First-principles data

[hybrid DFT (HSE06)] O₄WZn [Fd3̄m]: heat of formation = -1.87 eV per atom [experiment: O4WZn (P2/c): formation enthalpy = -1231 kJ/mol (298 K, Kubaschewski's thermochemical tables)]
[r²SCAN+rVV10] NiTe₂Tl₂ [Pbam]: heat of formation = -0.26 eV per atom
[r²SCAN+rVV10] Li2CrO2 [Immm]: heat of formation = -2.04 eV per atom
[r²SCAN+U] Ce2YbUO6 [P21/c]: heat of formation = -3.60 eV per atom
[DFT (r2SCAN)] GaLu₂Pd₂Zn [P6̄2m]: heat of formation = -0.83 eV per atom
[hybrid DFT (HSE06)] FeO₈Re₂ [C2/m]: heat of formation = -1.63 eV per atom
[DFT (r2SCAN)] Ba₄O₈SnTi [Cmmm]: heat of formation = -2.94 eV per atom
[DFT (r2SCAN)] Fe₂P₂Zr [Pnma]: heat of formation = -0.82 eV per atom
[DFT (r2SCAN)] CsCl-type GdCd [Pm-3m]: heat of formation = -0.36 eV per atom
[r²SCAN+U] FeGe₂O₆Zn [C2/c]: heat of formation = -1.79 eV per atom
[DFT (r2SCAN)] Cs2PtSn [Cmcm]: heat of formation = -0.25 eV per atom
[r²SCAN+rVV10] Li2Pt(OH)6 [P-31m]: heat of formation = -1.17 eV per atom
[DFT (r2SCAN)] AcP₂Th₂ [I4/mmm]: heat of formation = -1.31 eV per atom
[DFT (r2SCAN)] Fe3CoSi4 [R3], no spin: heat of formation = -0.30 eV per atom
[DFT (r2SCAN)] cubic CdF₃Rb [Pm3̄m]: heat of formation = -2.71 eV per atom
[DFT (PBE)] RbSmTe₂ [R3̄m]: heat of formation = -1.41 eV per atom